DFT results

| Formula | Symmetry | Case | Functional | Remark | Computed Eg^dir [eV] | measured |
|---|---|---|---|---|---|---|
| BaScAuTe3 | Cmcm | (110) surface, 4.2 Å slab | HSEsol | doubtful: the cells may differ in a second way, such as a distortion that only some of them made, so their differences needn't come from the stated change | 1.245 | - |
| SrYAuSe3 | P21/m | - | DFT-HSE06 | - | 1.185 | - |
| Ba2MgB2S6 | C2/m | (100) surface, 5.0 Å slab | DFT-HSE06 | - | 3.180 | - |
| defect wurtzite HC2N3 | - | (110) surface, 7.7 Å slab | HSE12s | - | 4.947 | - |
| AlSCl | P3m1 | atomically thin sheet, 3 layers thick | SG4 | - | 1.005 | - |
| SrAc2S2H4 | I4/mmm | (100) surface, 8.3 Å film | DFT-HSE06 | - | 2.424 | - |
| GaMoO4F | P4/nmm | (001) surface, 8.0 Å slab | HSEsol | - | 4.515 | - |
| Pb3Sn2SeTe4 | I4/mmm | (001) surface, 15.8 Å slab | r²SCAN+rVV10 | - | 0.516 | - |
| Ag2AuGaF6 | C2/m | (010) surface, 17.1 Å slab | WC | - | 1.524 | - |
| In2Al2AsSb3 | P1 | (010) surface, 11.0 Å slab | DFT-r2SCAN | - | 1.132 | - |
| ZnGeN2 | I-42d | (110) surface, 6.4 Å slab | DFT-PBEsol | - | 1.626 | bulk ZnGeN2 (orthorhombic, Pna21): band gap 3.3 eV (direct) |
| B-Ta2O5 | C2/c | (001) surface, 10.7 Å slab | DFT-HSE06 | - | 4.443 | bulk Ta2O5 (Amm2): band gap 4.0 eV (powder, diffuse reflectance) |
| Pt4S3Se5 | Pm | atomically thin sheet, 2 layers thick | r²SCAN+D3(BJ) | - | 1.032 | - |
| Zn3STe2 | Imm2 | (010) surface, 12.4 Å slab | BEEF-vdW | - | 1.392 | - |
| RbLiZnO2 | I-4m2 | (100) surface, 5.2 Å slab | HISS | - | 2.888 | - |
| IrBiSb | P2_1/c | - | DFT-HSE06 | - | 0.604 | - |